formula	symmetry	lab value	method	average volume per atom [Å³/atom]
CsCeP2S6	P21/c	volume = 26.08 Å³/atom (298 K, diffraction)	r²SCAN+rVV10	25.9
hexagonal YNi3ZnB	P6/mmm, no. 191	-	r2SCAN	12.7